Simulation summary

formula; space group; case; expt.; functional; remark; result
ordered Ba0.75Sr0.25O; Pm-3m; +4.5% uniaxial strain along [001], other dimensions held; -; HSE06@PBE; -; calculated band gap 3.63 eV
2H-molybdenum ditelluride; -; +2% biaxial strain in the (0001) plane; unstrained MoTe2 (P63/mmc): volume 24.96 Å³/atom (diffraction); LDA; -; volume per atom 24.4 Å³/atom
GeSi2C3; Imm2; -; -; PET-OMAD-S (machine-learned potential); -; heat of formation 0.46 eV per atom
wurtzite aluminum antimonide; -; at 0.5 GPa; AlSb (F-43m) at ambient pressure: highest zone-centre phonon 319 cm⁻¹ (infrared reststrahlen reflectivity); MACE-MPA-0 (machine-learned potential); without LO-TO splitting; top zone-centre optical mode 282 cm-1
cristobalite-type boron phosphate; -; +0.8% biaxial strain in the (001) plane; unstrained BPO4 (I-4): volume 10.38 Å³/atom (diffraction); MACE-MPA-0+D3(BJ) (machine-learned potential); -; volume per atom 10.7 Å³/atom
cubic SZO; -; -; SrZrO3 (Pnma): Poisson's ratio 0.25; PBEsol; -; "polycrystalline Poisson's ratio ν (Hill average) 0.259; polycrystalline longitudinal sound velocity 7.386 km s⁻¹; S-wave velocity of the polycrystalline material 4.212 km s⁻¹; Debye temperature from elastic constants 576.5 K"
ZnSnO2; P4/nmm; -; -; PBE+D3(BJ); without LO-TO splitting; top zone-centre optical mode 526 cm-1
TiSi; Cmmm; +1% biaxial strain in the (010) plane; -; PBE; -; "DOS within ~0.2 eV of E_F 0.528 states/eV per atom; mean Fermi speed 4.520 10⁵ m/s; strain energy 1.345 meV per atom; mean biaxial stress (tension positive) 1.675 GPa"